First-principles data

Within PET-MAD, a (1 1 0)-oriented surface of full-Heusler Ni2MnSn is found to have an adsorption energy of whole H2 by a learned potential, which relaxed the structures of -0.94 eV.

Within DFT (r2SCAN), monoclinic TiFe40Zn7 (No. 8) (remark: the magnetic order is undecided) is found to have a largest atomic moment of 2.87 μB, a magnetisation of 2.09 T, a size of the spin polarisation at Fermi level of 53 % and a lead of parallel spins over the best other order of 2 meV per magnetic atom.

As measured, YOF (R-3m) has a band gap of 7.2 eV (powder). rhombohedral YOF (R-3m) was studied in DFT (r2SCAN), where its calculated least direct gap equals 5.49 eV.

A (-2 3 1)-oriented surface of triclinic Y15Ga3TeS11 (No. 1) was studied in DFT (r2SCAN), where its surface energy equals 0.7 J/m².

Within r²SCAN+U+rVV10, rhombohedral Ni6Mo2Sb2O17 (No. 155) (remark: the magnetic order is undecided) is found to have a largest atomic moment of 1.71 μB, a magnetisation of 0.15 T and a lead of parallel spins over the best other order of -8 meV per magnetic atom.

Within r²SCAN+rVV10, trigonal SrMg2Se3 (No. 164) is found to have a shear modulus of 36 GPa and a Young's modulus of 91 GPa.

orthorhombic Cs2Y2OF6 (No. 71) was studied in hybrid DFT (HSE06), where its formation energy equals -3.6 eV per atom.

cubic Zr4Cu4In3Sn (No. 215) was studied in DFT (r2SCAN), where its magnetic moment equals 0.0 μB per atom.

HgBe7Te8 (R3m) was studied in G0W0@r²SCAN (with r²SCAN's spin-orbit coupling added), where its calculated least direct gap by G0W0 with spin-orbit coupling equals 1.77 eV and its calculated excess of the least direct gap over the band gap by G0W0 with spin-orbit coupling equals 0.42 eV.

monoclinic TiGeO4 (No. 13) was studied in DD-r²SCANH with spin-orbit coupling, where its excess of the least direct gap over the band gap by DD-r2SCANH equals 0.30 eV.

Within learned potential, on a structure that it relaxed and DFT didn't, the (0001) surface of Ru3Pt (R-3m) is found to have an adsorption energy of H by a learned potential, on a structure that it relaxed and DFT didn't of -0.17 eV.

Within PET-MAD, on structures that it relaxed and DFT didn't, a (0 1 1)-oriented surface of orthorhombic CoIn2 (No. 70) (remark: on (011), C next to Co, O to In) is found to have a barrier to splitting gaseous CO2 by a learned potential, which relaxed the structures of 0.33 eV, a barrier to splitting adsorbed CO2 by a learned potential, which relaxed the structures of 0.76 eV, a transition-state energy for splitting CO2 by a learned potential, which relaxed the structures of 0.33 eV and an energy of CO2's fragments side by side by a learned potential, which relaxed the structures of -0.61 eV.

Within r²SCAN+rVV10, orthorhombic Pt3CuAg5 (No. 44) is found to have a volume of 16 Å³ per atom.

In experiments on Sc2SiO5 (C2/c), the density is 3.49 g/cm³. X2-Sc2SiO5 (C2/c) was studied in hybrid DFT (HSE06), where its calculated least direct gap equals 6.45 eV, its density equals 3.50 g/cm³ and its energy above competing phases equals 15 meV/atom.

Within DFT (r2SCAN), BaYAgSeS2 (P21/m) is found to have a magnetic moment of 0.0 μB per atom.

rhombohedral Li2Mg2O3 (No. 166) was studied in DFT (r2SCAN), where its volume equals 9 Å³ per atom.

Within DFT (r2SCAN), orthorhombic MnFeSi (No. 62) is found to have a density of 6.28 g/cm³, a cohesive energy of 4.54 eV/atom and a states at Fermi level of 0.287 per eV per atom.

orthorhombic WO3 (No. 46) was studied in hybrid DFT (HSE06), where its scattering efficiency of the strongest Raman line above 50 cm⁻¹ in HSE06 equals 987.2 10⁻⁹ per cm and steradian, its scattering efficiency of all the Raman lines above 50 cm⁻¹, longitudinal ones aside, in HSE06 equals 3699.0 10⁻⁹ per cm and steradian, its share of the strongest Raman line in the spectrum's area, in HSE06 equals 27 % and its highest vibration at Γ, without the longitudinal shift, in HSE06 equals 818 cm⁻¹.

tetragonal KGdAc2O4I2 (No. 123) was studied in r²SCAN+rVV10, where its calculated band gap equals 2.9 eV.

A (1 0 0)-oriented surface of orthorhombic Ge3AsTe4 (No. 44) was studied in r²SCAN+rVV10, where its work function equals 4.5 eV.

The (0001) surface of KTiW3Si8N16 (P-6m2) was studied in the study of adsorption in HSE06 (starting from r²SCAN's structures), where its adsorption energy of O by HSE06 equals 3.10 eV.

tetragonal Sc2Ga2Al5 (No. 123) was studied in DFT (r2SCAN), where its formation energy equals -0.4 eV per atom.

Within DFT (PBEsol), rhombohedral LaSc7In8F48 (No. 148) is found to have a volume of 17 Å³ per atom.

Within DFT (r2SCAN), monoclinic SrH2Te2O8 (No. 15) is found to have a bulk modulus of 45 GPa.

A substitutional Te impurity at the I site in cubic Sr3SbI3 (No. 214) was studied in the study of a defect (r²SCAN, against HSE06's band edges, with one trapped carrier's self-interaction removed), where its defect's formation energy in mid-gap, under the growth that favours it equals 0.72 eV.

A (0001)-oriented surface of rhombohedral Zr3Hg2N2 (No. 166) was studied in DFT (r2SCAN) (remark: on (0001), nearest to Hg), where its barrier to splitting gaseous H2O in r2SCAN equals 1.14 eV, its barrier to splitting adsorbed H2O in r2SCAN equals 1.39 eV and its transition-state energy for splitting H2O in r2SCAN equals 1.14 eV.

Within DFT (r2SCAN), Mo2Ni3Si Laves phase is found to have a calculated band gap of 0.0 eV.

TcTe7S4O27F (P1) was studied in r²SCAN+rVV10 (remark: the magnetic order is undecided), where its largest atomic moment equals 2.21 μB, its magnetisation equals 0.08 T and its lead of parallel spins over the best other order equals -1 meV per magnetic atom.

A (1 1 0)-oriented surface of orthorhombic NiAl3Si2O10 (No. 34) was studied in DFT (r2SCAN), where its adsorption energy of H on an anion equals -1.49 eV.

K2SnO3 (Pnma) was studied in hybrid DFT (HSE06), where its calculated least direct gap equals 3.94 eV and its calculated band gap with spin-orbit coupling equals 3.94 eV.

cubic RbAgGeF6 (No. 216) was studied in hybrid DFT (HSE06), where its magnetic moment equals 0.0 μB per atom.

Within DFT (r2SCAN), tetragonal Ba4Sb2O (No. 129) is found to have a shear modulus of 21 GPa and a Young's modulus of 53 GPa.